Computed values

GaB2P3 [Imm2] was studied in MS-PBEl, where its volume equals 14 Å³ per atom.
MgAg2SiS4 [I-42m, #121] was studied in DFT (r2SCAN), where its volume equals 22 Å³ per atom.
Within GFN1-xTB (tight binding), ordered Ge0.4Sn0.6 [Imma, #74] is found to have a volume of 29 Å³ per atom.
Rb2TiBr2Cl4 [I4/mmm, #139] was studied in MS1, where its volume equals 31 Å³ per atom.
cesium beryllium phosphide (CsBe4P3) [P4/mmm, #123] (+1% strain applied along the [100] axis) was studied in LAK, where its volume equals 17 Å³ per atom.
mercury bromide (HgBr3) [C2, #5] was studied in hybrid DFT (HSE06) (remark: doubtful: it relaxed to a cell whose proportions differ from the given one's by over 8%), where its volume equals 42 Å³ per atom.
Within DFT (r2SCAN), copper [R-3m, #166] is found to have a volume of 11 Å³ per atom. As measured, Cu (Fm-3m) has a volume of 11.81 Å³/atom (diffraction).
Within PET-OMat-S (machine-learned potential), ordered W0.5Mo0.5Pt [P4/mmm, #123] is found to have a volume of 15 Å³ per atom.
Within PET-OMAD-S (machine-learned potential), NaAg3SnSe4 [P-43m] is found to have a volume of 29 Å³ per atom.
Within DFT (r2SCAN), MgS [F-43m] is found to have a volume of 23 Å³ per atom. Experimentally, MgS (Fm-3m) has a volume of 17.61 Å³/atom (diffraction).
TiTa5C3 [R3] was studied in SevenNet-0 (machine-learned potential), where its volume equals 14 Å³ per atom.
α-TiPt was studied in BLYP, where its volume equals 16 Å³ per atom. In experiments on TiPt (Pm-3m), the volume is 16.26 Å³/atom (diffraction).